First-principles data

According to rigid-ion Morse (force field), A-Gd$_{2}$O$_{3}$ has a mean atomic volume of 14.9 Å³ per atom. Measurements on Gd2O3 (Ia-3) find a volume of 15.70 Å³/atom (diffraction).
At the r2SCAN level, the Zr-V-W compound Zr$_{2}$VW [R$\bar{3}$m] shows a mean atomic volume of 18.9 Å³ per atom.
According to HSE06, the La-In-Ga compound La$_{3}$In$_{2}$Ga [P$\bar{3}$m1] has a mean atomic volume of 29.6 Å³ per atom.
At the HSE06 level, Hf$_{2}$NbC$_{3}$ (hafnium niobium carbide) [C2/m] shows a mean atomic volume of 12.0 Å³ per atom.
According to AM05, CdCu6Si [P-6m2] has a mean atomic volume of 12.4 Å³ per atom.
At the AM05 level, the Fe-Ga-Al compound Fe$_{3}$Ga$_{2}$Al [P4/mmm] shows a mean atomic volume of 11.6 Å³ per atom.
According to PBEsol, Lu$_{2}$O$_{3}$ (lutetium oxide) [Pbcn] has a mean atomic volume of 13.0 Å³ per atom. As measured, Lu2O3 (I213) has a volume of 13.94 Å³/atom (diffraction).
At the HSE06 level, Hf$_{2}$InC (hafnium indium carbide) [R$\bar{3}$m] shows a mean atomic volume of 17.6 Å³ per atom.